In experiments on unstrained SrAg2Si2 (I4/mmm), a = 4.383, c = 10.464 Å (X-ray powder diffraction). In experiments on unstrained SrAg2Si2 (ThCr2Si2 type, I4/mmm), the density is 5.94 g/cm³ (X-ray density, X-ray diffraction). We ran PBEsol on SrAg₂Si₂ (space group I4/mmm) (under biaxial strain of +1% in the (001) plane) and found that its lattice constant a is 4.383 Å, its lattice constant c is 10.28 Å, its density is 6.046 g/cm³, its mean distance to the nearest neighbour is 2.638 Å, its shortest distance from Sr to its first shell of neighbours is 3.312 Å and its longest distance from Sr to its first shell of neighbours is 3.377 Å.
Experiment gives Si0.5Ge0.5 (diamond-type random alloy, Fd-3m) a highest zone-centre phonon of 490 cm⁻¹ (film, 300 K, Raman scattering). We ran PBE on SiGe (space group P21/m) (+1.2% biaxial strain in the (001) plane) (remark: without LO-TO splitting) and found that its highest zone-center phonon frequency is 467 cm⁻¹.
When In₃GaSe₃S (space group P3m1) is calculated with LDA (remark: doubtful: it includes the strain energy of another functional's geometry), the formation energy is -0.5 eV per atom.
We ran HSE06 on Nb4VSe8 (space group P63/mmc) (at 2 GPa) and found that its largest spin moment on one atom is 1.894 μB.
We ran PBE on GeSi₅ (space group P3m1) and found that its volume is 21 Å³ per atom.
We ran PBEsol on SmCo₂Al₃ (space group P6/mmm) (under biaxial strain of +1.5% in the (0001) plane) (remark: doubtful: the reference from which the result counts may be unsound) and found that its energy relative to the unstrained cell is 1.357 meV/atom.
We ran r²SCAN+rVV10 on InBN₂ (space group Pmn2₁) and found that its calculated smallest direct gap is 1.445 eV.
We ran PBE+U on Mn₃Al₂O₆ (space group Cm) and found that its volume is 12 Å³ per atom.
We ran PBE on Pb2SeTe (space group R-3m) (remark: doubtful) and found that its hole mass (harmonic mean over directions) is 0.140 m_e.
Measurements on W (Im-3m) find a bulk modulus of 310 GPa (bcc). When tungsten is calculated with r2SCAN, the bulk modulus is 320 GPa.
We ran HSE06@PBE on BAlNP (space group R3m) (under biaxial strain of -1% in the (0001) plane) and found that its calculated smallest direct gap is 2.507 eV.
When Mg₃HgO₄ (space group Cm) is calculated with LDA, the mean electron effective mass is 0.27 electron masses.
When GaBN₂ (space group P3m1) is calculated with HSE06@PBE, the calculated band gap is 4.4 eV.
We ran LDA on RbAu₃O₂ (space group P3̄m1) and found that its mean electron effective mass is 1.26 electron masses.
We ran PET-OMAD-S (machine-learned potential) on L12 Ni₃Ge (under 4 GPa pressure) and found that its volume is 11 Å³ per atom.
We ran AM05 on cubic perovskite SrNbO₃ (space group Pm3̄m) (under biaxial strain of -1.2% in the (001) plane) (remark: doubtful: it includes the strain energy of another functional's geometry) and found that its energy relative to the unstrained cell is -3.089 meV/atom.
We ran SevenNet-l3i5 (machine-learned potential) on CuFe₅Se₆ (space group P3̄m1) and found that its formation energy is -0.1 eV per atom.
We ran PET-MAD-S 1.6 (machine-learned potential) on Al₅PAs₄ (space group R3m) and found that its bulk modulus is 70 GPa.
We ran PW91 on ThCr2Si2-type BaPd₂As₂ (space group I4/mmm) (relaxed from I4/mmm) and found that its density of states within about 0.2 eV of the Fermi level is 0.435 states/eV per atom.
In experiments on unstrained SiO2 (hexagonal, P3121), the band gap is 8.9 eV (direct). We ran HSE06 on silica (space group C2/c) (-4.5% uniaxial deformation along [010]) and found that its calculated band gap is 7.6 eV.
Measurements on unstrained GaP (cubic, F-43m) find an electronic permittivity of 8.8. Measurements on unstrained GaP (sphalerite, F-43m) find a refractive index of 3.37. When gallium phosphide (space group R3̄m) (biaxially strained by +1.5% in the (0001) plane, cell otherwise fixed) is calculated with PBEsol (remark: doubtful), the mean electronic relative permittivity is 12.85 and the long-wavelength refractive index (mean over directions) is 3.585.
When AuCo2Sn (space group P-6m2) (no spin) is calculated with PBEsol (remark: doubtful), the density of states within about 0.4 eV of the Fermi level is 1.550 states/eV per atom.
When RbCr11O17 (space group R3m) is calculated with r2SCAN, the net magnetic moment is 1.1 μB per atom.
We ran PBEsol on IrAg (space group R3̄m) and found that its volume is 15 Å³ per atom.
We ran r2SCAN on lanthanum scandate (space group P3m1) and found that its mean electron effective mass is 1.02 electron masses.
We ran PBEsol on SnPbGe₂ (space group P4̄m2) and found that its volume is 30 Å³ per atom.
We ran PBE on PdNiSi₂ (space group Pmn2₁) (biaxially strained by +1% in the (100) plane, cell otherwise fixed) and found that its density of states within about 0.2 eV of the Fermi level is 0.280 states/eV per atom, its energy relative to the unstrained cell is 2.745 meV/atom and its mean in-plane stress, positive in tension is 3.213 GPa.
We ran PBE+D3 on MgZn₃Te₄ (space group Cm) and found that its mean electron effective mass is 0.10 electron masses.
As measured, ZrHg3 (Pm-3m) has a volume of 20.79 Å³/atom (diffraction). When ZrHg3 (space group Pm-3m) is calculated with PBE, the volume is 22 Å³ per atom.
When NbPtS₄ (space group P2/m) is calculated with PBE+D3(BJ), the volume is 19 Å³ per atom.
When Nb₂AsP (space group Imm2) (+1% strain along [100], no Poisson relaxation) is calculated with PBE, the mean distance to the nearest neighbour is 2.577 Å, the shortest distance from As to its first shell of neighbours is 2.625 Å and the longest distance from As to its first shell of neighbours is 2.637 Å.
When L12 TaRh₃ (space group Pm3̄m) is calculated with vdW-DF-cx, the density of states within about 0.2 eV of the Fermi level is 0.539 states/eV per atom, the mean Fermi velocity is 5.282 10⁵ m/s, the shear modulus (Hill average) is 168.9 GPa, the Young's modulus (Hill average) is 425.5 GPa, the elastic constant C11 is 456.2 GPa and the elastic constant C12 is 214.2 GPa.